We ran HSE12s on a neutral Ba-site vacancy (20-fold site) in monoclinic In₇Au₂Ba₃ (space group C2/m, no. 12) (36-atom cell) and found that its density of states within about 0.4 eV of the Fermi level is 0.422 states/eV per atom.
We ran PBEsol on a neutral C-site vacancy in trigonal Ge₃Si₂C (space group P3m1, no. 156) (24-atom cell) and found that its density of states within about 0.4 eV of the Fermi level is 0.261 states/eV per atom.
When tetragonal Nb₂TaSr₄LiO₁₂ (space group I4/mmm, no. 139) is calculated with MACE-MPA-0 (machine-learned potential), the volume is 13 Å³ per atom.
When the (010) monoclinic AlInTe₃ surface (space group Cc, no. 9) (19.3 Å film) is calculated with HSE06, the electron affinity is 4.0 eV.
We ran PBEsol+SOC on the (11-20) surface of SmTlSe2 (space group R-3m) (4.2 Å film) and found that its surface energy is 0.5 J/m².
When orthorhombic In₂La₃Ba (space group Pmc2₁, no. 26) is calculated with SCAN, the density of states within about 0.4 eV of the Fermi level is 0.971 states/eV per atom.
When the (101) tetragonal Zr₂MgAs₂ surface (space group P4/mbm, no. 127) (12.8 Å film) is calculated with HSE03 (remark: doubtful: it includes the strain energy of another functional's geometry), the surface energy is 1.6 J/m².
As measured, undoped ZrBaO3 (Pm-3m) has a band gap of 5.02 eV (powder, diffuse reflectance). We ran HSE06 on a Ca substitutional on Zr in tetragonal ZrBaO₃ (space group I4/mcm, no. 140) (25% Ca) and found that its calculated widest gap near the Fermi level is 4.177 eV, its calculated gap between filled and empty levels is 0.000 eV, its net spin moment of the cell is 2 μB and its largest spin moment on one atom is 0.482 μB.
When orthorhombic RhLaMgSi₂ (space group F222, no. 22) is calculated with PBEsol (remark: doubtful: it relaxed to a cell whose proportions differ from the given one's by over 8%), the density of states within about 0.4 eV of the Fermi level is 0.491 states/eV per atom, the shear modulus (Hill average) is 62.76 GPa, the Young's modulus (Hill average) is 158.7 GPa, the elastic constant C11 is 164.4 GPa, the elastic constant C12 is 88.16 GPa and the elastic constant C13 is 77.51 GPa.
We ran MS-PBEl on monoclinic Pd₂SeTe₃ (space group P2₁, no. 4) (remark: doubtful: it includes the strain energy of another functional's geometry) and found that its formation energy is -0.3 eV per atom.
When a Bi substitutional on Sb in orthorhombic CuLa₂SbS₅ (space group Ima2, no. 46) (1 in 4) is calculated with TM (remark: doubtful: it includes the strain energy of another functional's geometry), the substitution energy is 0.0 eV.
When monoclinic BeP₂ (space group C2/c, no. 15) is calculated with rMGGAC, the calculated widest gap near the Fermi level is 1.347 eV and the calculated gap between filled and empty levels is 1.347 eV.
We ran MACE-MPA-0 (machine-learned potential) on monoclinic V₅TaN₁₀ (space group Cm, no. 8) and found that its elastic Debye temperature is 469.9 K.
When the (100) monoclinic Ag₂La₂O₅ surface (space group C2/m, no. 12) (18.4 Å film) is calculated with PBEsol, the surface energy is 0.6 J/m².
When a neutral N-site vacancy in tetragonal InZr₂ScN (space group P4/mmm, no. 123) (30-atom cell) is calculated with HSE06, the density of states within about 0.4 eV of the Fermi level is 0.521 states/eV per atom.
When the (0001) rhombohedral NiMgO₃ surface (space group R3̄, no. 148) (4.5 Å film) is calculated with r2SCAN, the ionization potential is 4.7 eV.
When a N substitutional on O in monoclinic MgH₄O₂At₂ (space group C2/m, no. 12) (1 in 8) is calculated with MS-PBEl (remark: doubtful: it includes the strain energy of another functional's geometry), the substitution energy is 3.6 eV.
When tetragonal InPd₂Mg₃ (space group P4/mmm, no. 123) is calculated with MACE-MPA-0 (machine-learned potential), the volume is 18 Å³ per atom.
When tetragonal Ni₅Co (space group P4/mmm, no. 123) is calculated with PBEsol+DMFT, the largest lasting moment of a d shell in the paramagnet is 1.175 μB, the largest instantaneous moment of a d shell is 1.732 μB and the mass enhancement of the quasiparticles is 2.412.
We ran PET-OMat-S (machine-learned potential) on an In substitutional on Hf (15-fold site) in hexagonal Hf₅Si₃ (space group P6₃/mcm, no. 193) (1 in 20) and found that its substitution energy is 1.9 eV.
When ZrTaSn2Se8 (space group P2/m) is calculated with HSE06+D3(BJ), the density of states within about 0.4 eV of the Fermi level is 0.165 states/eV per atom.
We ran rev-vdW-DF2 on a freestanding sheet of monoclinic WNbS₃Se (space group Pm, no. 6) (2 layers) and found that its density of states within about 0.2 eV of the Fermi level is 0.459 states/eV per atom.
We ran PBEsol on a W substitutional on vanadium (site 1 of 2) in orthorhombic V₃CaSb₄ (space group Fmmm, no. 69) (1 in 12) and found that its density of states within about 0.4 eV of the Fermi level is 0.775 states/eV per atom.
We ran r2SCANh on orthorhombic Sn₃Si₄Ge₇ (space group Imm2, no. 44) and found that its calculated widest gap near the Fermi level is 0.619 eV and its calculated gap between filled and empty levels is 0.619 eV.
We ran PBEsol+U+SOC on a freestanding sheet of monoclinic Mn₂PbBr₆ (space group C2/m, no. 12) (2 layers) and found that its largest spin moment on one atom is 4.606 μB and its largest orbital moment on one atom, in size is 0.007 μB.
We ran HSE06 on a Hf substitutional on Al in inverse Heusler AlCoMn₂ (1 in 8) (remark: doubtful: the moment doesn't fit the electron count, so bands are partly filled on this k-mesh) and found that its calculated gap between filled and empty levels is 0.000 eV, its net spin moment of the cell is 16.75 μB and its largest spin moment on one atom is 3.785 μB.
When monoclinic Mn₂Sr₂BaSi₄O₁₄ (space group C2, no. 5) is calculated with r2SCAN, the mean distance from Mn to its 2 nearest neighbours is 1.870 Å.
We ran r2SCAN on a neutral O-site vacancy in cubic Mn₇CaO₁₂ (space group Im3̄, no. 204) (40-atom cell, from the pure elements) (remark: not the ground state) and found that its formation energy is 4.3 eV.
When a neutral Pd-on-W antisite in WPd2 (space group Immm) (27-atom cell) is calculated with r2SCAN+rVV10, the density of states within about 0.4 eV of the Fermi level is 0.616 states/eV per atom.
When the (100) tetragonal ZrBaN₂ surface (space group P4/nmm, no. 129) (10.3 Å film) is calculated with r2SCAN, the ionization potential is 2.8 eV.
When cubic SnCoLa₃ (space group Pm3̄m, no. 221) is calculated with r2SCAN, the density of states within about 0.4 eV of the Fermi level is 0.622 states/eV per atom.
We ran r2SCAN on orthorhombic Ir₅Sc₆ (space group Immm, no. 71) and found that its elastic Debye temperature is 321.3 K.